rubidium oxide Rb6O (No. 12) / optB86b-vdW / crystal density: 2.09 g/cc / decomposition energy (negative if stable): 25 meV per atom / D(EF): 0.57 per eV per atom
zirconium titanate (No. 13) / r2SCAN / bulk modulus: 192 GPa; vs observed: ZrTiO4 (columbite-type (alpha-PbO2), disordered cations, Pbcn): bulk modulus 144 GPa (ceramic, 300 K, high-pressure x-ray diffraction)
In3TeS2Cl3 (No. 36) / r2SCAN+rVV10 / atomic volume: 28.1 A^3/atom
intermetallic Na2InAlSn4 (No. 4) / r2SCAN / atomic volume: 28.7 A^3/atom
hexagonal ditantalum nitride (No. 162) / r2SCAN / magnetic moment: 0.00 μ_B/atom
intermetallic Re7Ir (No. 194) / r2SCAN / magnetic moment: 0.00 μ_B/atom
intermetallic PdAl2 (No. 225) / LDA / elastic shear modulus: 39 GPa / Young modulus: 107 GPa
intermetallic LiAl5 (No. 63) / r2SCAN / second-largest principal plasma energy ħω_p as a fraction of the largest: 0.98 / solar-weighted absorptance of a planar surface: 13 % / luminous transmittance in daylight (10 nm film): 9 % / −ε′/ε″ (633 nm): 1.62 / R at 633 nm: 86 % / reflectance difference between polarizations at 633 nm: 8 points
rubidium cadmium zinc arsenide Rb2CdZn4As4 (No. 63) / r2SCAN / bulk modulus: 49 GPa
KYHf3CN4 (No. 166) / r2SCAN / crystal density: 8.81 g/cc / decomposition energy (negative if stable): 56 meV per atom / cohesive energy of the solid: 6.62 eV per atom
LiGaGeSe4 (No. 82) / r2SCAN+rVV10 / crystal density: 4.59 g/cc / cohesive energy of the solid: 3.48 eV per atom
Au2SnSb (Pmn21) / r2SCAN / net transport spin polarization along the majority-spin direction: 0.00 % / smallest unscreened plasma frequency for any polarisation direction: 3.35 eV / ωp (maximum over directions): 4.94 eV / ρλ product: 21.3 10⁻¹⁶ Ω m² / resistivity times electron mean free path along the axis where the product is smallest: 15.0 10⁻¹⁶ Ω m² / ρλ figure of merit along the least favorable axis: 30.9 10⁻¹⁶ Ω m²